First-principles data

When Ni₅Sc₄Y (P4/mmm) is calculated with MACE-MPA-0 (machine-learned potential), the elastic stiffness coefficient c44 is 34.19 GPa, the Hill-averaged Poisson ratio is 0.321, the longitudinal acoustic velocity (polycrystalline average) is 5.287 km s⁻¹, the transverse sound velocity vt of the polycrystalline aggregate is 2.717 km s⁻¹ and the θD from the mean sound velocity is 354.6 K.

We ran OFR2 on AgNbSi₂ (P4/nmm) and found that its formation energy from the elements is -0.23 eV atom⁻¹.

When C14H26PdO6 (P-1) is calculated with PBEsol+SOC (remark: doubtful), the electron band mass is 5.41 mₑ.

Experimentally, unstrained ScVO4 (I41/amd) has an optical gap of 3.49 eV (77 K, lowest band of the luminescence excitation spectrum). We ran HSE06 on zircon-type scandium vanadate (I4₁/amd) (-3.6% [001] uniaxial strain, lateral dimensions fixed) and found that its calculated smallest valence-to-conduction band gap at the same k-point is 4.399 eV, its median optical transition energy is 8.787 eV, its strain energy per atom is 17.56 meV per atom and its uniaxial stress (tension positive) is -13.63 GPa.

When Pb₅S₂SeTe₂ (I4mm) ((110) in-plane biaxial strain of +0.8%) is calculated with PBEsol (remark: doubtful), the hole effective mass (harmonic mean over directions) is 0.306 mₑ.

We ran r2SCAN on ilmenite-type ZnSnO3 (R-3) (at 10 GPa) and found that its atomic volume is 10.9 Å³/atom.

When CdHgMg₂Se₄ (P3m1) is calculated with WC, the hole effective mass (harmonic mean over directions) is 0.204 mₑ.

When VCa₂O₄ (I4/mmm) is calculated with r2SCAN+rVV10 (remark: doubtful: it includes the strain energy of another functional's geometry), the formation energy from the elements is -3.14 eV atom⁻¹.